Calculated properties

K2NiF4-type SRO214 by DFT (PBEsol) => volume 13.3 Å³/atom; vs lab value: volume = 13.75 Å³/atom (diffraction)
Co2Cu5 in I4/mmm by DFT (r2SCAN) => volume 11.3 Å³/atom
SrW2S6 in C2/m by DFT (r2SCAN) => volume 23.9 Å³/atom
tetragonal scheelite bismuth vanadium tetraoxide by TM => volume 12.7 Å³/atom; vs lab value: BiVO4 (Pbcn): volume = 13.46 Å³/atom (diffraction)
ordered Cd0.75Hg0.25S in Amm2 by DFT (r2SCAN) (remark: doubtful) => volume 26.9 Å³/atom
Ca2IrRhO6 in C2/m by DFT (PBEsol) => volume 11.1 Å³/atom
Ba3SrMg2Si4O14 in Cm by DFT (PBEsol) => volume 14.7 Å³/atom
GaAlSb2 in I-42d by DFT (r2SCAN) => volume 29.2 Å³/atom
Pt5Ag4 in I4/mmm by DFT (r2SCAN) => volume 16.0 Å³/atom
ZrTiCuAu3 in Imm2 by DFT (r2SCAN) => volume 17.1 Å³/atom
Sn4PtS5Se5 in Cm by PET-OMAD-S+D3(BJ) (machine-learned potential) => volume 21.3 Å³/atom
PdP2S6 in C2 by rVV10 => volume 21.5 Å³/atom
Sc2PdCu2 in I4/mmm by DFT (PBEsol) => volume 15.7 Å³/atom
Ca4GeTe3S2 in P1 by PET-OMAD-S (machine-learned potential) => volume 27.3 Å³/atom
Hf5SSe8Te in Cm by HSE06+D3 => volume 26.0 Å³/atom
Gd3Ag3Si2Ge in P-62m by DFT (PBEsol) => volume 19.9 Å³/atom